Simulation summary

cubic CaTiO3 in Pm-3m | PET-OMAD-S (machine-learned potential) (remark: without LO-TO splitting) | maximum zone-center phonon frequency (no LO-TO splitting) 574 cm⁻¹
Mg2Pb in Fm-3m, -2% uniaxial strain along [110] | GGA-PBEsol (remark: without LO-TO splitting) | maximum zone-center phonon frequency (no LO-TO splitting) 211 cm⁻¹
Sn2GeC in P-4m2 | GGA-PBEsol (remark: without LO-TO splitting) | maximum zone-center phonon frequency (no LO-TO splitting) 474 cm⁻¹
Tl2Zn3N2Te in P6/mmm | MACE-MPA-0 (machine-learned potential) (remark: without LO-TO splitting) | maximum zone-center phonon frequency (no LO-TO splitting) 789 cm⁻¹
ordered Zr0.5Hf0.5O2 in P2/c | GGA-PBE (remark: without LO-TO splitting) | maximum zone-center phonon frequency (no LO-TO splitting) 767 cm⁻¹
NiAs-type PtSb in P6_3/mmc | GGA-PBE (remark: without LO-TO splitting) | maximum zone-center phonon frequency (no LO-TO splitting) 172 cm⁻¹
TiRuIrAl in P4mm, under 3 GPa pressure | GGA-PBEsol (remark: without LO-TO splitting) | maximum zone-center phonon frequency (no LO-TO splitting) 416 cm⁻¹
ordered Ta0.2Nb0.8N in Cm | PET-MAD-S 1.6 (machine-learned potential) (remark: without LO-TO splitting) | maximum zone-center phonon frequency (no LO-TO splitting) 707 cm⁻¹
SnGe2Si3N8 in Pm, under 10 GPa pressure | GGA-PBEsol (remark: without LO-TO splitting) | maximum zone-center phonon frequency (no LO-TO splitting) 1026 cm⁻¹
Pd2Au in Immm, +2.25% shear, axes [100] and [010] | GGA-PBEsol (remark: without LO-TO splitting) | maximum zone-center phonon frequency (no LO-TO splitting) 184 cm⁻¹
WS2 in P6_3/mmc, biaxially strained by +2% in the (0001) plane, cell otherwise fixed | PET-OMat-S+D3(BJ) (machine-learned potential) (remark: without LO-TO splitting) | maximum zone-center phonon frequency (no LO-TO splitting) 427 cm⁻¹ [lab value: unstrained WS2 (P63/mmc): highest zone-centre phonon = 438.3 cm⁻¹ (powder, 300 K, infrared reflectance)]
CaF2-type CoSi2, +2% (001) biaxial strain | PET-OMat-S (machine-learned potential) (remark: without LO-TO splitting) | maximum zone-center phonon frequency (no LO-TO splitting) 324 cm⁻¹
Li2PbTiSe4 in Pmm2 | PET-OMat-S (machine-learned potential) (remark: without LO-TO splitting) | maximum zone-center phonon frequency (no LO-TO splitting) 307 cm⁻¹
β-MoGe2 in I4/mmm, +1% biaxial strain in the (001) plane | PET-MAD-S 1.6 (machine-learned potential) (remark: without LO-TO splitting) | maximum zone-center phonon frequency (no LO-TO splitting) 253 cm⁻¹
LaSi2TaO8 in I-4m2 | SevenNet-l3i5 (machine-learned potential) (remark: without LO-TO splitting) | maximum zone-center phonon frequency (no LO-TO splitting) 1021 cm⁻¹
Ga4TeSe2S in P3m1 | SevenNet-l3i5+D3(BJ) (machine-learned potential) (remark: without LO-TO splitting) | maximum zone-center phonon frequency (no LO-TO splitting) 291 cm⁻¹
CoC2N2S2, sheet, +6% uniaxial strain in its plane, at right angles to a shortest lattice vector | MACE-MPA-0 (machine-learned potential) (remark: without LO-TO splitting) | maximum zone-center phonon frequency (no LO-TO splitting) 2042 cm⁻¹
GaAl7As8 in P-4m2, +3% biaxial strain in the (001) plane | GGA-PBEsol (remark: without LO-TO splitting) | maximum zone-center phonon frequency (no LO-TO splitting) 369 cm⁻¹
FeGa in Pm-3m | MACE-MPA-0 (machine-learned potential) (remark: without LO-TO splitting) | maximum zone-center phonon frequency (no LO-TO splitting) 224 cm⁻¹
Sc3In2N5 in I4/mmm, +1.5% biaxial strain in the (001) plane, other dimensions held | PET-MAD-S 1.6 (machine-learned potential) (remark: without LO-TO splitting) | maximum zone-center phonon frequency (no LO-TO splitting) 615 cm⁻¹
SnSi11 in R3 | GFN1-xTB (tight binding) (remark: without LO-TO splitting) | maximum zone-center phonon frequency (no LO-TO splitting) 461 cm⁻¹
In3Ga3As5Sb in Pm | SevenNet-0 (machine-learned potential) (remark: without LO-TO splitting) | maximum zone-center phonon frequency (no LO-TO splitting) 212 cm⁻¹
rock-salt CuO, under 12 GPa pressure | GGA-PBE (remark: without LO-TO splitting) | maximum zone-center phonon frequency (no LO-TO splitting) 400 cm⁻¹ [lab value: CuO (monoclinic tenorite, C2/c) at ambient pressure: highest zone-centre phonon = 633.5 cm⁻¹ (powder, in situ Raman)]
SrPbTi2O6 in I4mm | GGA-PBE (remark: without LO-TO splitting) | maximum zone-center phonon frequency (no LO-TO splitting) 792 cm⁻¹
ordered Sn0.5Si0.5C in P6_3mc, -2.4% (0001) biaxial strain | r2SCAN meta-GGA (remark: without LO-TO splitting) | maximum zone-center phonon frequency (no LO-TO splitting) 922 cm⁻¹
Ba2SnPbO6 in Fm-3m, -2% (001) biaxial strain | GGA-PBE (remark: without LO-TO splitting) | maximum zone-center phonon frequency (no LO-TO splitting) 710 cm⁻¹
CdSiO3 in R-3c | GGA-PBE (remark: without LO-TO splitting) | maximum zone-center phonon frequency (no LO-TO splitting) 771 cm⁻¹
YReSi in P4/nmm | PET-OMat-S (machine-learned potential) (remark: without LO-TO splitting) | maximum zone-center phonon frequency (no LO-TO splitting) 335 cm⁻¹
ordered Sn0.25Ge0.375Si0.375 in P3m1 | DFT-LDA (remark: without LO-TO splitting) | maximum zone-center phonon frequency (no LO-TO splitting) 437 cm⁻¹
ZnAl2O4 spinel in Fd-3m | revPBE (remark: without LO-TO splitting) | maximum zone-center phonon frequency (no LO-TO splitting) 728 cm⁻¹ [lab value: highest zone-centre phonon = 758 cm⁻¹ (single crystal, Raman)]
CsBiF6 in R-3 | PET-OMAD-S (machine-learned potential) (remark: without LO-TO splitting) | maximum zone-center phonon frequency (no LO-TO splitting) 530 cm⁻¹
YNbO4 in P2_1 | GGA-PBEsol (remark: without LO-TO splitting) | maximum zone-center phonon frequency (no LO-TO splitting) 756 cm⁻¹ [lab value: YNbO4 (M fergusonite (monoclinic), C2/c): highest zone-centre phonon = 815 cm⁻¹ (powder, Raman-active modes only, Raman spectroscopy)]